First-principles data

formula; symmetry; system; functional; remark; result; experiment
MgV₃O₄; Pm3̄m; transition: Néel; r2SCAN+U fit to orders; -; Curie–Weiss temperature Θ_CW from exchange parameters fitted to magnetic orderings -1641 K; -
Au₂ScCrS₄; C2/c; transition: Néel; r2SCAN fit to orders; -; Curie–Weiss temperature Θ_CW from exchange parameters fitted to magnetic orderings 51 K; -
hausmannite (trimanganese tetraoxide); -; transition: Néel; r2SCAN+U fit to orders; -; Curie–Weiss temperature Θ_CW from exchange parameters fitted to magnetic orderings -231 K; Curie-Weiss temperature = -663 K (fitted between 500 and 600 K, from the magnetic susceptibility, on a polycrystal)
Y₂NiFeO₆; P2₁/c; -; r2SCAN+U fit to orders; -; "Curie–Weiss temperature Θ_CW from exchange parameters fitted to magnetic orderings 349 K; mean-field T_C from exchange constants fitted to the energies of magnetic configurations 456 K"; -
Ba3Y2Ir2O12; Pn-3m; transition: Néel; r2SCAN fit to orders; -; Curie–Weiss temperature Θ_CW from exchange parameters fitted to magnetic orderings -483 K; -
La4NiMn3O12; P-1; -; r2SCAN+U fit to orders; -; Curie–Weiss temperature Θ_CW from exchange parameters fitted to magnetic orderings 782 K; -
Fe₂O(PO₄); C2/c; transition: Néel; r2SCAN+U fit to orders; from a doubtful fit; Curie–Weiss temperature Θ_CW from exchange parameters fitted to magnetic orderings 125 K; -
wurtzite cobalt(II) oxide; -; -; r2SCAN+U fit to orders; -; Curie–Weiss temperature Θ_CW from exchange parameters fitted to magnetic orderings -343 K; CoO (Fm-3m): Curie-Weiss temperature = -330 K (fcc magnetic ion lattice)
CrV₂O₆; P2₁; -; r2SCAN+U fit to orders; -; Curie–Weiss temperature Θ_CW from exchange parameters fitted to magnetic orderings 110 K; -